| Compound | Symmetry | Theory | Remark | Net moment [μB per atom] | expt. |
|---|---|---|---|---|---|
| monoclinic AgAsSe$_{2}$ | C2/c, monoclinic | r2SCAN | - | 0.00 | - |
| SrHF | P4/nmm | r2SCAN | - | 0.00 | - |
| orthorhombic AuLaOSe | Cmme, orthorhombic | r2SCAN | - | 0.00 | - |
| orthorhombic NiLa$_{4}$LiO$_{8}$ | Cmmm, orthorhombic | r²SCAN+U | - | 0.00 | - |
| rhombohedral SbSeCl | R$\bar{3}$m, rhombohedral | optB86b-vdW | - | 0.00 | - |
| LuMgPt2 | Fm-3m | r2SCAN | - | 0.00 | - |
| Rb2CoH5 | P4/mmm | r2SCAN | - | 0.00 | - |
| monoclinic PaTe$_{3}$ | P2$_{1}$/m, monoclinic | rev-vdW-DF2 | - | 0.00 | - |
| tetragonal Fe$_{2}$Mn$_{5}$Se$_{8}$ | P$\bar{4}$2m, tetragonal | r2SCAN | - | 1.00 | - |
| hexagonal Re$_{2}$Nb$_{3}$Hf$_{9}$ | P6$_{3}$/mmc, hexagonal | r2SCAN | - | 0.00 | - |
| orthorhombic In$_{2}$Te$_{2}$Se | Imm2, orthorhombic | r²SCAN+rVV10 | - | 0.00 | - |
| RbLiHgCl4 | Ama2 | r²SCAN+rVV10 | - | 0.00 | - |
| trigonal ZnRh$_{3}$Er$_{2}$ | P$\bar{3}$m1, trigonal | PBEsol | 4f moments left out | 0.00 | - |
| LuFe2O4 | R-3m | r2SCAN | - | 0.00 | saturation moment per atom 0.4143 μB (charge-ordered layered rhombohedral-derived, magnetisation) |
| orthorhombic CuTlTe$_{4}$ | P2$_{1}$2$_{1}$2$_{1}$, orthorhombic | r²SCAN+rVV10 | - | 0.00 | - |
| ZnAl2Te4 | Cmc21 | r2SCAN | - | 0.00 | - |
| orthorhombic AuBa | Pnma, orthorhombic | PBE | - | 0.00 | - |
| hexagonal ordered Cs$_{0.5}$K$_{0.5}$H | P6$_{3}$/mmc, hexagonal | r²SCAN+rVV10 | - | 0.00 | - |
| cubic MnCd$_{3}$S$_{4}$ | P$\bar{4}$3m, cubic | r2SCAN | - | 0.00 | - |
| orthorhombic NiCr$_{3}$As$_{4}$ | Pmma, orthorhombic | PBE | - | 0.00 | - |
| β-NaFeO2-type lithium thiogallate | - | PBE | - | 0.00 | - |
| ZrCo2 | R-3m | r2SCAN | - | 0.74 | - |
| FeB-type YPt | Pnma | PBEsol | - | 0.00 | - |
| hexagonal magnesium polonide | P6$_{3}$mc, hexagonal | HSEsol | - | 0.00 | - |